Cs$_{2}$SnBr$_{4}$I$_{2}$ (I4/mmm) by HSE → calculated bandgap 1.9 eV; vs experiment: Cs2SnBr4I2 (alloy, Fm-3m): band gap = 1.63 eV (film, from diffuse reflectance spectra)
Y$_{4}$CSe$_{2}$ (Cmmm) by OFR2 → calculated bandgap 0.0 eV
MgSO$_{4}$ (anhydrous magnesium sulfate) (I-4), (100) surface plane, t$_{film}$ = 10.4 Å by LDA → calculated bandgap 4.7 eV
KCrOsO6 (P312), (11-20) surface, 7.6 Å film by HSEsol (remark: not the ground state) → calculated bandgap 0.9 eV
Mg$_{2}$CuF$_{8}$ (C2/m) by r²SCAN0 → calculated bandgap 1.8 eV
VIr$_{2}$Zn (P4/mmm), (110) surface plane, t$_{film}$ = 9.9 Å by rev-vdW-DF2 → calculated bandgap 0.0 eV
La$_{6}$In$_{2}$Al (P-62m), (10-10) surface plane, t$_{film}$ = 21.9 Å by HSE12s → calculated bandgap 0.0 eV
SrRuPF (P4/nmm), (100) surface plane, t$_{film}$ = 10.0 Å by HSE → calculated bandgap 0.0 eV
ZrTi$_{2}$V$_{2}$N$_{5}$ (I4/mmm), (110) surface plane, t$_{film}$ = 6.4 Å by HSE → calculated bandgap 0.0 eV
Ir2AlGaO8 (Imm2) by TM → calculated bandgap 0.0 eV
La$_{3}$PSe$_{2}$ (C2/m) by GGA-PBEsol → calculated bandgap 0.0 eV
Ga$_{2}$SeS (Pm), 2D slab, 2 monolayers by rVV10 → calculated bandgap 1.4 eV